{"compound": "In2AlP2As", "space_group": "P3m1", "system": "+1.5% biaxial strain in the (0001) plane", "method": "SevenNet-0 (machine-learned potential)", "energy relative to the unstrained cell [meV/atom]": 3.973, "mean in-plane stress, positive in tension [GPa]": 1.656}
{"compound": "Ag5InAsO6", "space_group": "P312", "system": "+1.5% biaxial strain in the (0001) plane", "method": "DFT (PBEsol)", "volume [Å³/atom]": 13.4}
{"compound": "Co1 Mn1 Pd1 Pt1", "space_group": "Pmmm", "method": "DFT (PBEsol)", "remark": "doubtful", "density of states within about 0.2 eV of the Fermi level [states/eV per atom]": 1.182}
{"compound": "Al2 In1 N4 Y1", "space_group": "P2/m", "method": "DFT (PBEsol)", "mean distance from the Al site to its 6 nearest neighbours [Å]": 2.110}
{"compound": "Cr2NbC3", "space_group": "P-3m1", "method": "SevenNet-0 (machine-learned potential)", "lowest optical phonon at the zone centre (negative if imaginary) [cm⁻¹]": 70.41}
{"compound": "TiMoRh3Co3", "space_group": "P4mm", "system": "+1.6% biaxial strain in the (001) plane", "method": "PET-OMat-S (machine-learned potential)", "energy relative to the unstrained cell [meV/atom]": 6.619, "mean in-plane stress, positive in tension [GPa]": 5.006}
{"compound": "Zn4Se3Te", "space_group": "Cm", "system": "+1% uniaxial strain along [010]", "method": "HSE06@PBE", "calculated band gap [eV]": 1.70}
{"compound": "Nb1 O6 Pb2 Ti1", "space_group": "P4mm", "method": "DFT (LDA)", "remark": "doubtful", "volume [Å³/atom]": 12.4}
{"compound": "Mg1 O4 Si1 Zn1", "space_group": "Imma", "system": "-1.2% uniaxial strain along [001]", "method": "DFT (PBEsol)", "energy relative to the unstrained cell [meV/atom]": 1.033, "uniaxial stress, positive in tension [GPa]": -2.725}
{"compound": "Mo1 Se4 W1", "space_group": "Pmmn", "system": "-1.5% uniaxial strain along [001]", "method": "PBE0", "calculated band gap [eV]": 2.00, "expt.": "Mo0.5W0.5Se2 (monolayer, P63/mmc): optical gap 1.57 eV (monolayer, 300 K, photoluminescence)"}
{"compound": "Co7Ni", "space_group": "Pmm2", "system": "-0.75% biaxial strain in the (001) plane", "method": "MEAM (force field)", "volume [Å³/atom]": 10.9}
{"compound": "Mo3 S8 W1", "space_group": "Imm2", "system": "+1% uniaxial strain along [100]", "method": "DFT (LDA)", "hole mass (harmonic mean over directions) [m_e]": 0.626, "energy relative to the unstrained cell [meV/atom]": 1.232, "uniaxial stress, positive in tension [GPa]": 2.277}
{"compound": "Cs2 F4 I2 Pd1", "space_group": "C2/m", "method": "HSE06@PBE", "remark": "doubtful: the cell may not be fully relaxed", "calculated band gap [eV]": 1.30}
{"compound": "N4 Zr3", "space_group": "I-43d", "method": "PBE0@PBE", "calculated band gap [eV]": 3.42, "expt.": "N4 Zr3 (phase not stated): band gap 2.2 eV (approximate value)"}
{"compound": "Nb2SeTe3", "system": "sheet", "method": "DFT (PBEsol)", "work function [eV]": 5.12}
{"compound": "Mo6 W1", "space_group": "R-3", "system": "-1% biaxial strain in the (0001) plane", "method": "DFT (PBEsol)", "volume [Å³/atom]": 15.3}
{"compound": "As1 In5 P4", "space_group": "Imm2", "method": "DFT (PBEsol)", "remark": "doubtful: the gap is so narrow that the bands may be crossed or inverted", "calculated smallest direct gap [eV]": 0.102}
{"compound": "Cu1 Mn2 Ni1", "space_group": "R3m", "system": "+2.4% shear strain between [0001] and [11-20]", "method": "MACE-MPA-0 (machine-learned potential)", "energy relative to the unstrained cell [meV/atom]": 1.203, "shear stress [GPa]": 1.425}
{"compound": "theta-Al₂O₃", "space_group": "C2/m", "system": "+1% uniaxial strain along [010], other dimensions held", "method": "rigid-ion Morse (force field)", "lowest optical phonon at the zone centre (negative if imaginary) [cm⁻¹]": 178.2}
{"compound": "Cd5 Pb1 S3 Se3", "space_group": "Cm", "method": "HSE06@PBE", "calculated smallest direct gap [eV]": 2.086}
{"compound": "RuPt", "space_group": "P-6m2", "system": "-3% biaxial strain in the (11-20) plane", "method": "DFT (PBEsol)", "volume [Å³/atom]": 13.9}
{"compound": "Hf1 S4 Sn1", "space_group": "Cmmm", "system": "+2% biaxial strain in the (001) plane, other dimensions held", "method": "DFT (PBE)", "energy relative to the unstrained cell [meV/atom]": 7.904, "mean in-plane stress, positive in tension [GPa]": 2.633}
{"compound": "Bi1 Fe1 La2 O6", "space_group": "P-6m2", "method": "RPBE", "magnetic moment [μB/atom]": 0.47}
{"compound": "Ge2 S5 Sb1 Sc1", "space_group": "P3m1", "method": "rev-vdW-DF2", "hole mass (harmonic mean over directions) [m_e]": 0.783}
{"compound": "body-centered tetragonal ZnO", "system": "+2% biaxial strain in the (001) plane", "method": "DFT (PBEsol)", "electron effective mass [m_e]": 0.14, "expt.": "unstrained ZnO (P63mc): electron mass 0.3 m_e"}
{"compound": "In1 Na2 Pb1", "space_group": "F-43m", "method": "DFT (PBEsol)", "calculated band gap [eV]": 0.00}
{"compound": "Cu", "space_group": "Fd-3m", "method": "WC", "calculated band gap [eV]": 0.00, "expt.": "Cu (Fm-3m): band gap 0 eV (a metal, no gap)"}
{"compound": "Mg1 O2 Zn1", "space_group": "P3m1", "method": "SevenNet-0 (machine-learned potential)", "energy relative to the Cm structure [meV/atom]": -1.37}
{"compound": "MgPdZn2", "space_group": "Fm-3m", "method": "DFT (PBEsol)", "calculated band gap [eV]": 0.00}
{"compound": "Se4 Ti1 Zr1", "space_group": "P2/c", "method": "DFT (r2SCAN)", "lowest optical phonon at the zone centre (negative if imaginary) [cm⁻¹]": -40.76}
{"compound": "Be3 Cd3 S4 Se2", "space_group": "P3m1", "method": "DFT (PBE)", "hole mass (harmonic mean over directions) [m_e]": 0.533}
{"compound": "Ge1 Si13", "space_group": "Cm", "system": "-3% biaxial strain in the (001) plane", "method": "Tersoff (force field)", "energy relative to the unstrained cell [meV/atom]": 19.74, "mean in-plane stress, positive in tension [GPa]": -5.328}